First-principles data

| Formula | Symmetry | Case | Functional | Remark | Result | experimental value |
|---|---|---|---|---|---|---|
| PdTl2F6 | P-3m1 | Pb_Tl, site fraction 1/6 | HSE06 hybrid DFT | - | ΔE_sub -0.26 eV | - |
| CdZnTe2 | Pmc21 | (110) surface, 7.7 Å film | SOGGA | - | surface energy per unit area 0.26 J m-2 | - |
| Mg2RuFeO6 | R3 | neutral Li interstitial, 40-atom cell | SCAN+rVV10 | - | total magnetization of the cell 31 Bohr magnetons; highest spin moment of any atom 4.106 Bohr magnetons | - |
| La4FeNiO8 | C2/m | - | GGA-PBEsol | - | ρ 7.120 g cm⁻³; average nearest-neighbour interatomic distance 2.119 Å; lattice parameter along the a axis 13.03 Å; cell length b 5.226 Å; c-axis length 5.466 Å; ∠(a, c) of the conventional cell 90.40 degrees | - |
| Ni4CuAl3 | P4/mmm | - | r2SCAN meta-GGA | - | formation energy per atom -0.51 eV atom⁻¹ | - |
| (0001) IrPt3Sb8 surface | R-3 | 11.2 Å thick film | GGA-PBEsol | - | electron work function 4.52 eV | - |
| VW2Cr3 | P4/mmm | - | r²SCAN+rVV10 | doubtful: it includes the strain energy of another functional's geometry | formation energy per atom 0.10 eV atom⁻¹ | - |
| FeIr4Co3 | C2/m | Ni substituting for Ir, 1 in 16 | r2SCAN meta-GGA | doubtful | DOS near EF (about ±0.4 eV) 1.037 states/eV per atom; near-EF spin polarization -7.46 %; highest spin moment of any atom 3.177 Bohr magnetons | - |
| 211 MAX phase Nb2AlC | - | Ru_Al, site fraction 1/8 | GGA-PBEsol | doubtful | ΔE_sub 1.63 eV | - |
| Ga5Al3N5P3 | P3m1 | In substituting for Ga (site 4 of 5), 1 in 15 | DFT-LDA | doubtful: it includes the strain energy of another functional's geometry | ΔE_sub 1.75 eV | - |
| AlB2As3 | I-4m2 | Ge_Al, site fraction 1/9 | HSE06 hybrid DFT | - | ΔE_sub 2.00 eV | - |
| α-AgGaO2 | R-3m | - | HSE06 hybrid DFT | - | computed widest band gap in the vicinity of the Fermi level 2.027 eV; computed E_LUMO − E_HOMO 2.027 eV | optical gap 2.38 eV (optical onset) |
| ordered AgTa0.75Nb0.25O3 | Im-3m | - | r²SCAN+rVV10 | - | formation energy per atom -2.21 eV atom⁻¹ | - |
| beta-iron disilicide | - | Cr_Fe (site 2 of 2), site fraction 1/8 | HSE06 hybrid DFT | doubtful | computed widest band gap in the vicinity of the Fermi level 0.953 eV | undoped FeSi2 (orthorhombic β, Cmce): band gap 0.85 eV (298 K, direct) |
| Heusler MnCo2Ge | - | Ni_Ge, site fraction 1/8 | r2SCAN meta-GGA | - | lattice parameter along the a axis 5.680 Å; average distance from the dopant site to its 8 nearest neighbors 2.443 Å; volume change per atom -0.278 % | - |
| SrTa4O11 | P6322 | S substituting for O (site 2 of 3), 1 in 22 | HSE06 hybrid DFT | - | c-axis length 12.29 Å; average distance from the dopant site to its 2 nearest neighbors 2.353 Å; volume change per atom 3.417 % | - |
| Pd4Ag5 | I4/mmm | Cd_Ag (next to 6 Ag and 6 Pd), site fraction 1/15 | SevenNet-l3i5 (machine-learned potential) | - | ΔE_sub -0.59 eV | - |
| Y2Hf2N3 | C2/m | - | GGA-PBEsol | - | bulk elastic modulus 167 GPa | - |
| Co2N (dicobalt nitride) | Pnnm | - | r2SCAN meta-GGA | doubtful: the average over energy may be far from the value at the Fermi level itself, and can even change the other way | DOS near EF (about ±0.2 eV) 0.783 states/eV per atom | - |
| (110) Sr4Mg3Zn2 surface | C2/m | 12.8 Å thick film | r²SCAN+rVV10 | - | surface energy per unit area 0.75 J m-2 | - |
| ordered Hf0.8Ti0.2Zn | P4/mmm | - | DFT-LDA | doubtful: it includes the strain energy of another functional's geometry | formation energy per atom -0.16 eV atom⁻¹ | - |
| thortveitite-type indium disilicate | - | Co_In, site fraction 1/6 | r2SCAN meta-GGA | - | total magnetization of the cell 4 Bohr magnetons; highest spin moment of any atom 3.097 Bohr magnetons | - |
| (001) Ni3GeSi2 surface | P2_1/m | 7.9 Å thick film | rev-vdW-DF2 | - | electron work function 4.86 eV | - |
| La3Pd | Pnma | - | SevenNet-l3i5 (machine-learned potential) | - | lowest optical-branch frequency at the BZ center (negative for an imaginary mode) 28.66 cm⁻¹ | - |
| (11-20) Au2In2SnBi surface | R3m | 9.3 Å thick film | r2SCAN meta-GGA | - | average nearest-neighbour interatomic distance 2.816 Å; height difference between the highest and lowest nuclei in the film 7.177 Å; min. internuclear distance 2.736 Å | - |
| Mg2Pb2SnS5 | R3m | neutral V_S (site 5 of 5), 30-atom supercell | HSE06 hybrid DFT | - | computed widest band gap in the vicinity of the Fermi level 0.798 eV; computed E_LUMO − E_HOMO 0.798 eV | - |
| Pd5Au4Bi | P4/mmm | (110) surface, 9.5 Å film | MS-B86bl | - | DOS near EF (about ±0.2 eV) 0.651 states/eV per atom | - |
| K5PdO2I | P4/mmm | neutral O vacancy, 36-atom cell, from the pure elements | SevenNet-l3i5 (machine-learned potential) | - | formation energy E_f 4.17 eV | - |
| NbMo2Pt2Si6 | Cm | - | DFT-LDA | - | DOS near EF (about ±0.4 eV) 0.510 states/eV per atom | - |
| HfAsP | P4/nmm | Hf-site vanadium, site fraction 1/8 | SCAN+rVV10 | doubtful: it includes the strain energy of another functional's geometry | ΔE_sub 1.71 eV | - |
| ordered Na0.5Li0.5MnCl3 | R3 | - | SCAN | - | highest spin moment of any atom 4.518 Bohr magnetons | - |
| VTa3NbC5 | R3m | neutral v_Ta (site 2 of 3), 40-atom cell, chemical potentials of the pure elements | GGA-PBEsol | - | formation energy E_f 4.75 eV | - |